C15 ZrMo2 (Fd-3m)
functional: rVV10
lattice parameter a: 7.663 Å
experimental value: a = 7.596 Å (C15)

HoRh2 (Fd-3m)
functional: BEEF-vdW
lattice parameter a: 7.553 Å
experimental value: a = 7.425 Å (diffraction)

antifluorite sodium telluride
functional: r²SCAN-L
lattice parameter a: 7.237 Å
experimental value: a = 7.329 Å (antifluorite)

wurtzite gallium nitride
functional: vdW-DF3-opt2
lattice parameter a: 3.201 Å
lattice parameter c: 5.220 Å
experimental value: a = 3.18, c = 5.17 Å

geikielite (magnesium titanate) (R-3)
functional: PBEsol
lattice parameter a: 5.051 Å
lattice parameter c: 13.863 Å
experimental value: a = 5.07, c = 13.95 Å (geikielite)

alpha-lithium nitride
functional: LDA
lattice parameter a: 3.543 Å
lattice parameter c: 3.786 Å
experimental value: a = 3.652, c = 3.866 Å (hexagonal)

Ca2N (R-3m)
functional: vdW-DF-cx
lattice parameter a: 3.563 Å
lattice parameter c: 19.008 Å
experimental value: a = 3.638 Å (anti-CdCl2 type)

H2Mg7O16Si4 (C2)
functional: HSE06
lattice parameter a: 10.208 Å
b: 11.603 Å
lattice parameter c: 5.668 Å
lattice parameter β: 126.40 °

CsErZnSe3 (Cmcm)
functional: rev-vdW-DF2
lattice parameter a: 4.109 Å
b: 15.798 Å
lattice parameter c: 10.807 Å
experimental value: a = 4.117, b = 15.816, c = 10.857 Å (153 K, diffraction, on the paper's own axes)

orthorhombic iron disilicide
functional: r²SCAN+D4
lattice parameter a: 9.779 Å
b: 7.684 Å
lattice parameter c: 7.731 Å
experimental value: a = 9.863, b = 7.791, c = 7.833 Å (diffraction, on the paper's own axes)

Cs5P5Se12 (P-4)
functional: MS2
lattice parameter a: 14.205 Å
lattice parameter c: 7.638 Å
experimental value: a = 13.968, c = 7.546 Å (292 K, diffraction)

A15 V3Ge (Pm-3n)
functional: r2SCAN
lattice parameter a: 4.735 Å
experimental value: a = 4.769 Å (beta-W type (A15), X-ray diffraction)

shandite Co3S2Sn2
functional: PBEsol
lattice parameter a: 5.294 Å
lattice parameter c: 12.970 Å
experimental value: a = 5.369, c = 13.179 Å (shandite, hexagonal setting, powder XRD)

B8Cd12Ge17O58 (P-4)
functional: PBE+D3
lattice parameter a: 15.052 Å
lattice parameter c: 4.741 Å
experimental value: a = 14.928, c = 4.697 Å (293 K, diffraction)

Ba2InTe5Y (Cmc21)
functional: HSE06+D3
lattice parameter a: 4.477 Å
b: 19.737 Å
lattice parameter c: 13.927 Å
experimental value: a = 4.514, b = 20.087, c = 14.093 Å (153 K, X-ray diffraction, on the paper's own axes)

ClF6Na3Sn2 (R-3c)
functional: PBEsol
lattice parameter a: 5.716 Å
lattice parameter c: 43.023 Å
experimental value: a = 5.741, c = 43.503 Å (296 K, X-ray diffraction)

zinc selenite (Pbca)
functional: revPBE
remark: it relaxed far from the starting structure
lattice parameter a: 7.509 Å
b: 11.614 Å
lattice parameter c: 7.911 Å
experimental value: a = 6.225, b = 11.976, c = 7.188 Å (diffraction, on the paper's own axes)

lead fluoride (Fm-3m)
functional: PBE+D3
lattice parameter a: 5.963 Å
experimental value: a = 5.94 Å

B20 chromium monosilicide
functional: revPBE
lattice parameter a: 4.617 Å
experimental value: a = 4.629 Å (B20 (FeSi type), X-ray diffraction)

In2Li2S6Si (Cc)
functional: optB86b-vdW
lattice parameter a: 12.109 Å
b: 6.999 Å
lattice parameter c: 12.099 Å
lattice parameter β: 110.32 °
experimental value: a = 12.074, b = 7.022, c = 12.08 Å (single crystal, 296 K, single-crystal diffraction, on the paper's own axes)

Cs2Sb (Pnma)
functional: rev-vdW-DF2
lattice parameter a: 16.110 Å
b: 6.341 Å
lattice parameter c: 11.131 Å
experimental value: a = 15.985, b = 6.319, c = 10.995 Å (diffraction, on the paper's own axes)

AgRb2S4V (Fddd)
functional: vdW-DF3-opt2
lattice parameter a: 5.758 Å
b: 13.182 Å
lattice parameter c: 22.758 Å
experimental value: a = 5.82, b = 13.359, c = 23.184 Å (diffraction, on the paper's own axes)

cubic zirconium(IV) nitride
functional: HSE06
lattice parameter a: 6.738 Å
experimental value: a = 6.74 Å (cubic (c-Zr3N4))

zinc-blende beryllium selenide
functional: HSE06
lattice parameter a: 5.151 Å
experimental value: a = 5.139 Å (sphalerite, 298 K)

willemite (zinc silicate)
functional: vdW-DF-cx
lattice parameter a: 13.984 Å
lattice parameter c: 9.314 Å
experimental value: a = 13.94, c = 9.309 Å (willemite, phenacite type)

stannite Cu2ZnGeSe4 (I-42m)
functional: MS2
lattice parameter a: 5.556 Å
lattice parameter c: 11.139 Å
experimental value: a = 5.606 Å (reported as stannite, Cu/Zn disorder likely, X-ray diffraction)

CdI2-type germanium diiodide (P-3m1)
functional: SCAN
lattice parameter a: 4.250 Å
lattice parameter c: 7.093 Å
experimental value: a = 4.249, c = 6.833 Å (hexagonal, single crystal)

LuAu2 (I4/mmm)
functional: AM05
lattice parameter a: 3.614 Å
lattice parameter c: 8.858 Å
experimental value: a = 3.623, c = 8.875 Å (MoSi2 type)

Sc5Ge3 (P63/mcm)
functional: optB88-vdW
lattice parameter a: 7.928 Å
lattice parameter c: 5.883 Å
experimental value: a = 7.94, c = 5.88 Å (hexagonal)

rock-salt terbium nitride
functional: RPBE
lattice parameter a: 4.983 Å
experimental value: a = 4.92 Å

L12-ordered IrMn3
functional: r²SCAN0
lattice parameter a: 3.925 Å
experimental value: a = 3.78 Å (L12 (AuCu3 type))

YNi2B2C (I4/mmm)
functional: BLYP
lattice parameter a: 3.590 Å
lattice parameter c: 10.522 Å
experimental value: a = 3.53, c = 10.57 Å (body-centered tetragonal, single crystal, x-ray diffraction)